rhombohedral ordered In₀.₅Al₀.₅Sb [R3m], +0.75% (0001) biaxial strain | SCAN | volume per atom 32.3 Å³/atom
hexagonal TaN (tantalum mononitride) [P-62m], -0.75% (10-10) biaxial strain | r²SCAN | volume per atom 11.3 Å³/atom; vs experimental value: unstrained TaN (P-62m): volume = 11.34 Å³/atom (diffraction)